DFT results

We ran SevenNet-l3i5 (machine-learned potential) on LiHg₃O₂ [R-3m] and found that its lowest optical phonon frequency at Γ (imaginary shown as negative) is -321.2 1/cm.
We ran GGA-PBE on B2 NiAl [Pm-3m] (-0.8% biaxial strain in the (111) plane) and found that its lowest optical phonon frequency at Γ (imaginary shown as negative) is 291.9 1/cm.
When a sheet of SnSSe (-1% biaxial strain in its plane) is calculated with CHGNet 0.3.0 (machine-learned potential), the lowest optical phonon frequency at Γ (imaginary shown as negative) is 99.75 1/cm.
When TiPt₂CoSi₄ [Pm] is calculated with MACE-MPA-0 (machine-learned potential), the lowest optical phonon frequency at Γ (imaginary shown as negative) is 75.32 1/cm.
When GeSi₃ [P3m1] is calculated with GGA-PBE, the lowest optical phonon frequency at Γ (imaginary shown as negative) is 88.96 1/cm.
We ran GGA-PBE on IrCu₅ [R-3m] and found that its lowest optical phonon frequency at Γ (imaginary shown as negative) is -106.3 1/cm.
We ran SevenNet-0+D3(BJ) (machine-learned potential) on cubic KNbO₃ (-0.75% biaxial strain in the (110) plane) and found that its lowest optical phonon frequency at Γ (imaginary shown as negative) is -184.6 1/cm.
We ran PET-OMat-S (machine-learned potential) on SnSb₂Se₂Te₂ [R-3m] and found that its lowest optical phonon frequency at Γ (imaginary shown as negative) is 35.74 1/cm.
As measured, unstrained SrTiO3 (cubic perovskite, Pm-3m) has an electronic permittivity of 5.1 (single crystal, ellipsometry). We ran LDA on cubic SrTiO3 [Pm-3m] (+1.6% biaxial strain in the (001) plane) and found that its lowest optical phonon frequency at Γ (imaginary shown as negative) is -142.2 1/cm and its average electronic part of the relative permittivity is 6.427.
We ran PET-MAD-S 1.6 (machine-learned potential) on PbZnSeTe [P3m1] and found that its lowest optical phonon frequency at Γ (imaginary shown as negative) is 27.38 1/cm.
When PbMnI₄ [R-3m] is calculated with PBE+D3(BJ), the lowest optical phonon frequency at Γ (imaginary shown as negative) is 16.73 1/cm.
When Ag₃Cu₃Sn₂ [Pm] is calculated with PET-OMat-S (machine-learned potential), the lowest optical phonon frequency at Γ (imaginary shown as negative) is 52.54 1/cm.
We ran SevenNet-l3i5 (machine-learned potential) on AlB2-type NbB2 [P6/mmm] (+1% uniaxial strain along [0001]) and found that its lowest optical phonon frequency at Γ (imaginary shown as negative) is 318.0 1/cm.
We ran PBE+D3(BJ) on MoNbS₄ [P-6m2] (+1.2% biaxial strain in the (0001) plane) and found that its lowest optical phonon frequency at Γ (imaginary shown as negative) is 28.40 1/cm.
We ran PET-OMAD-S (machine-learned potential) on Sn₂Ge₃Se₃Te₂ [R3m] and found that its lowest optical phonon frequency at Γ (imaginary shown as negative) is 37.06 1/cm.
When SrAgSF [P4/nmm] (-1.2% uniaxial strain along [001]) is calculated with GGA-PBEsol, the lowest optical phonon frequency at Γ (imaginary shown as negative) is 40.71 1/cm.
When In₃Ga₃Sb₂As₄ [Pm] is calculated with MACE-MPA-0 (machine-learned potential), the lowest optical phonon frequency at Γ (imaginary shown as negative) is 36.60 1/cm.
When HfSi₅N₈ [Pm] is calculated with PET-MAD-S 1.6 (machine-learned potential), the lowest optical phonon frequency at Γ (imaginary shown as negative) is 61.91 1/cm.
When BeGa₂O₄ [P2₁/m] (+3.6% biaxial strain in the (001) plane) is calculated with GGA-PBE, the lowest optical phonon frequency at Γ (imaginary shown as negative) is 79.88 1/cm.
When PbHfO₂S [P4/mmm] is calculated with PET-OMat-S (machine-learned potential), the lowest optical phonon frequency at Γ (imaginary shown as negative) is -150.3 1/cm.
We ran GGA-PBE on ScInN₂ [P4/mmm] and found that its lowest optical phonon frequency at Γ (imaginary shown as negative) is 145.3 1/cm.
When an ultrathin sheet of MoTe₂ is calculated with PET-OMat-S (machine-learned potential), the lowest optical phonon frequency at Γ (imaginary shown as negative) is 114.9 1/cm.
When GeSi₈C₃ [Cm] is calculated with PET-MAD-S 1.6 (machine-learned potential), the lowest optical phonon frequency at Γ (imaginary shown as negative) is 68.84 1/cm.
We ran vdW-DF-C09 on SrAuAs [P6₃/mmc] (-1.5% biaxial strain in the (10-10) plane) and found that its lowest optical phonon frequency at Γ (imaginary shown as negative) is 36.40 1/cm.